DFT results

Y2ZnGe [P2_1/m] / BEEF-vdW / volume 23.7 Å³/atom
Cs3Pt2 [R-3c] / r2SCAN+rVV10 / volume 31.2 Å³/atom
LiV3O6 [P1] / r2SCAN+U / volume 9.8 Å³/atom
NaLi2FeF6 [Fm-3m] / r2SCAN+U / volume 13.2 Å³/atom
KCu2ClF5 [Cc] / r2SCAN / volume 16.0 Å³/atom
Sr5Mn3As2F10 [Cm] / r2SCAN+U / volume 17.4 Å³/atom
RbWMoBr7 [P1] / r2SCAN+rVV10 / volume 28.3 Å³/atom
Sr2InTaO6 [Fm-3m] / PBE / volume 14.0 Å³/atom [measured: volume 13.84 Å³/atom (diffraction)]